First-principles data

Crystal  Symmetry  System  Method  Remark  Result  experiment
Ba₂SbNbTe₆  P3̄m1  -  PET-MAD-S 1.6 (machine-learned potential)  -  cell volume per atom 36.3 Å³/atom  -
wurtzite beryllium telluride  -  under biaxial strain of -1.5% in the (0001) plane  HSE06@PBE  -  calculated minimum direct band gap 3.779 eV  unstrained BeTe (F-43m): smallest direct gap = 4.2 eV
Ca₃GeAs  Pm3̄m  -  GGA-PBE  -  ΔEf -0.52 eV/atom  -
TlGaSeTe  R3m  -  PBE+D3(BJ)  -  lowest zone-centre optic mode frequency (negative when imaginary) 33.80 cm⁻¹  -
InGa₂YN₄  P3m1  -  HSEsol  -  calculated minimum direct band gap 1.772 eV  -
pyrochlore lanthanum dititanate  -  under biaxial strain of +3% in the (001) plane  GGA-PBE  -  electron effective mass m* 0.93 m_0  -
2H-SiGe  -  -  GGA-PBEsol  -  Hill-averaged shear modulus GH 55.89 GPa; Young's modulus E in the Hill approximation 136.4 GPa; energy relative to the Imm2 phase 21.34 meV/atom; Poisson's ratio (Voigt–Reuss–Hill average) 0.220; theoretical Vickers hardness (Hv, empirical model) 8.439 GPa  -
GeSi₅  Imm2  under 6 GPa  GGA-PBEsol  -  cell volume per atom 19.3 Å³/atom  -
In6P3As2Sb  P3m1  -0.5% biaxial strain in the (0001) plane  PW91  -  E(ε) − E(0) 0.409 meV/atom; average in-plane stress (σxx + σyy)/2 (tensile > 0) -0.567 GPa  -
Fe₇Ni  C2/m  -0.8% uniaxial deformation along [100]  GGA-PBE  -  net magnetic moment μ 2.22 Bohr magnetons per atom  -
InB₂N₃  Cmcm  -  HSE06@PBE  -  calculated band gap 2.04 eV  -
Zn3SeTe2  C2221  -  AM05  -  reciprocal of the direction-averaged inverse hole effective mass 0.204 m_0  -
CdHfBr₆  R3  -  PBE+D3(BJ)  doubtful  reciprocal of the direction-averaged inverse hole effective mass 1.393 m_0  -
Hf₃Se₅Te  -  two-dimensional crystal, in-plane strain: +1.2%, biaxial  GGA-PBE  -  average nearest-neighbor distance 2.706 Å; thickness t measured between outermost atomic centres 3.417 Å; d_min(Hf–first shell) 2.674 Å; maximum first-shell bond length around hafnium 2.920 Å  -
Sc₂CoSiAs₄  P6̄m2  -  GGA-PBEsol  -  average DOS within approximately ±0.2 eV of the Fermi level 0.942 states/eV per atom; spin polarisation of the electronic states near the Fermi level -30.89 %; maximum atom-resolved spin moment 1.457 Bohr magnetons  -
cinnabar mercury telluride  -  -  PBE+D3(BJ)  -  calculated band gap 0.42 eV  HgTe (F-43m): band gap = 0.0 eV (300 K)
Cd₇S₅Se₂  R3m  under biaxial strain of -4.5% in the (0001) plane  GGA-PBE  -  cell volume per atom 25.7 Å³/atom  -
PbHfSi₂O₈  Imm2  -  GGA-PBEsol  -  reciprocal of the direction-averaged inverse hole effective mass 1.704 m_0  -
Sc₂GaAlO₆  P6̄m2  under biaxial strain of -1.5% in the (101̄0) plane  GGA-PBEsol  -  cell volume per atom 10.5 Å³/atom  -
WVS₄  P6̄m2  -1% uniaxial deformation along [11̄00]  PBE+D3(BJ)  -  net magnetic moment μ 0.12 Bohr magnetons per atom  -
VMoN2  P-3m1  -  WC  -  average DOS within approximately ±0.2 eV of the Fermi level 0.469 states/eV per atom; Fermi velocity averaged over the Fermi surface 4.971 10⁵ m/s  -
ScInY₂O₆  R3  -3% (101̄0) biaxial strain, out-of-plane dimension fixed  GGA-PBEsol  -  calculated minimum direct band gap 4.248 eV  -
purple plague (AuAl₂)  -  -  WC  -  compression modulus 109 GPa  -
B₂NP  P6̄m2  -  HSEsol  -  calculated minimum direct band gap 0.759 eV  -
diamond (carbon)  -  under biaxial strain of +1% in the (111) plane  AIREBO (force field)  without LO-TO splitting  highest Γ-point phonon frequency 1610 cm⁻¹  unstrained C (diamond, Fd-3m): highest zone-centre phonon = 1332 cm⁻¹ (single crystal, Raman)
GaVTe₄  P2/m  -1% uniaxial deformation along [001]  PW91  -  net magnetic moment μ 0.00 Bohr magnetons per atom  -
cubic SrTiO3  Pm-3m  +4.5% biaxial strain in the (001) plane  r²SCAN+D3(BJ)  -  lowest zone-centre optic mode frequency (negative when imaginary) -285.6 cm⁻¹; ε∞ (isotropic average) 5.727  unstrained SrTiO3 (cubic perovskite, Pm-3m): electronic permittivity = 5.1 (single crystal, ellipsometry)
FeSeS  Pmn2₁  under biaxial strain of -1.2% in the (100) plane  GGA-PBEsol  without LO-TO splitting  highest Γ-point phonon frequency 431 cm⁻¹  -
Mg2C  Fm-3m  -  GGA-PBEsol  -  density 2.526 g cm⁻³; average nearest-neighbor distance 2.348 Å; cell parameter a 5.422 Å; mean distance between the magnesium site and the 4 closest atoms 2.348 Å  density = 2.503 g/cm³ (cubic)
Sb4S3Te3  C2/m  +2% biaxial strain in the (001) plane  r²SCAN+D3(BJ)  -  calculated band gap 0.00 eV  -
TiCo₂Al  P4/mmm  -  GGA-PBE  -  average DOS within approximately ±0.2 eV of the Fermi level 0.535 states/eV per atom; Fermi velocity averaged over the Fermi surface 3.101 10⁵ m/s; spin polarisation of the electronic states near the Fermi level 49.65 %; maximum atom-resolved spin moment 0.630 Bohr magnetons  TiCo2Al (Fm-3m): ordered moment = 0.35 μB (for Co)
La₅Pb₃Br  P6₃/mcm  -  PET-OMat-S (machine-learned potential)  -  compression modulus 47 GPa  -